Simulation summary

Compound, Symmetry, System, Functional, Remark, Result, measured
Ca2ZnGa, Fm-3m, -, HSE06, -, lowest optical phonon at the zone centre (negative if imaginary) 71.46 cm⁻¹, -
monoclinic Ba2Sc2O5, C2/m, -, DD-r2SCANH, -, computed band gap 6.08 eV, -
epsilon-indium sulfide, -, -3% equibiaxial strain in (11-20), r2SCAN, without LO-TO splitting, highest zone-center phonon 364 cm-1, "unstrained In2S3 (beta, I41/amd): highest zone-centre phonon 368 cm⁻¹ (300 K, Raman)"
HfZr2O6, Cm, -, r2SCAN+rVV10, doubtful, hole mass (harmonic mean over directions) 1.973 m_e, -
rhombohedral Ca2Ni3Au, R-3m, -, PET-OMat-S (machine-learned potential), -, formation energy -0.33 eV/atom, -
kotulskite (palladium monotelluride), -, -1.5% strain applied along the [0001] axis, PET-OMat-S (machine-learned potential), -, "energy relative to the unstrained cell 1.404 meV/atom; uniaxial stress, positive in tension -1.410 GPa", -
chalcopyrite copper indium sulfide, -, P = 3 GPa, PBEsol, -, lowest optical phonon at the zone centre (negative if imaginary) 65.98 cm⁻¹; mean lattice thermal conductivity at 300 K 10.88 W/(m K); lattice thermal conductivity across the c axis at 300 K 10.60 W/(m K); lattice thermal conductivity along the c axis at 300 K 11.45 W/(m K); mean lattice thermal conductivity at 300 K with a single isotope of each element 10.96 W/(m K), "CuInS2 (chalcopyrite, I-42d) at ambient pressure: thermal conductivity 0.037 W/(cm K)"
orthorhombic ordered In0.75Al0.25Sb0.75As0.25, Pmm2, -, rev-vdW-DF2, doubtful: it includes the strain energy of another functional's geometry, formation energy -0.13 eV/atom, -
Sn5GeSi4C2, Cm, "+2% biaxial strain in the (001) plane, other dimensions held", PET-MAD-S 1.6 (machine-learned potential), -, lowest optical phonon at the zone centre (negative if imaginary) 65.89 cm⁻¹, -
monoclinic ordered K0.5Rb0.5TlO, Cm, -, BLYP, -, computed band gap 1.33 eV, -
monoclinic Rb2LuBiS4, P2/m, P = 4 GPa, HSE06, -, lattice constant a 6.936 Å; lattice constant b 3.963 Å; lattice constant c 7.775 Å; density 5.548 g/cm³; mean distance to the nearest neighbour 2.831 Å; mean distance from the Lu site to its 6 nearest neighbours 2.694 Å, -
rhombohedral Ag2TlBiCl6, R3, -, SG4, -, computed band gap 2.43 eV, -